Computed values

TiPS3 (R-3), sheet, 3 layers by optB86b-vdW → vacuum work function 4.4 eV
ScNi2Si2 (I4/mmm), (100) surface, 7.6 Å film by DFT (PBE) → vacuum work function 4.4 eV
CuAl3 (C2/m), (010) face, film thickness 4.2 Å by DFT (PBE) → vacuum work function 4.4 eV
hcp Au (P63/mmc), (0001) surface, 12.2 Å film by DFT (PBE) (remark: doubtful: the k-mesh, or the interpolation on it, may be too coarse) → vacuum work function 5.4 eV [lab value: Au (Fm-3m): work function = 5.32 eV]
RhCo, (100)-cut slab, t_film ≈ 8 Å, surface ∥ parent {0001}_hex by DFT (PBEsol) → vacuum work function 5.2 eV
Mn2Fe3 (C2/m), (100) surface, 10.4 Å film by DFT-LDA (remark: doubtful) → vacuum work function 4.7 eV
lautite (CuAsS) (Pnma), (010) face, film thickness 7.5 Å by rSCAN → vacuum work function 5.2 eV
3R-NbS2 (R3m), nanosheet, 2-layer slab by rev-vdW-DF2 → vacuum work function 6.2 eV
ScCoSi (Pnma), (010) face, film thickness 7.9 Å by DFT-LDA → vacuum work function 4.4 eV
CrB-type ZrSi, (010) face, film thickness 5.0 Å by WC → vacuum work function 3.3 eV
NiAs, (11-20) film, about 7 Å thick by DFT (PBEsol) → vacuum work function 4.8 eV
Sc2Al, (11-20)-cut slab, ca. 7 Å thick, outermost scandium exchanged for zirconium by DFT-LDA → vacuum work function 4.2 eV
TiSnAs2Te2 (Imm2), (100) face, film thickness 7.3 Å by DFT (PBE) → vacuum work function 4.6 eV
Ga3AsSb2 (I-4m2), (100) face, film thickness 6.3 Å by AM05 (remark: doubtful) → vacuum work function 4.5 eV
tetragonal FeTe (P4/nmm), sheet, 1 layer by PBE+D2 → vacuum work function 4.3 eV [lab value: FeTe (P4/nmm): work function = 4.43 eV (film, 10 layers, (001) face, UPS)]
ordered RuP0.5As0.5 (Pmc21), (010) face, film thickness 13.0 Å by DFT (PBE) → vacuum work function 4.2 eV
TiVMnFe (P4mm), (110) surface, 6.1 Å film by DFT (PBEsol) (remark: doubtful) → vacuum work function 4.7 eV
HfTiGe2Si2 (F222), (110) surface, 6.5 Å film by optB88-vdW → vacuum work function 4.7 eV
TiPdAlAs (Pmn21), (100) face, film thickness 3.6 Å by DFT (PBE) → vacuum work function 4.2 eV
MnCoSi (Pnma), (001) face, film thickness 10.2 Å by DFT (PBEsol) → vacuum work function 4.3 eV
NiAs-type SnCu (P63/mmc), (11-20) face, film thickness 4.1 Å by DFT (PBEsol) → vacuum work function 4.6 eV
CoCu (P2/m), (001) face, film thickness 6.1 Å by DFT (PBEsol) → vacuum work function 5.0 eV
CoNiSi2 (P21), (100) face, film thickness 8.8 Å by r2SCAN+rVV10 → vacuum work function 5.1 eV
2-MnP4 (P-1), (010) surface, 5.4 Å film by DFT (PBE) (remark: doubtful) → vacuum work function 5.3 eV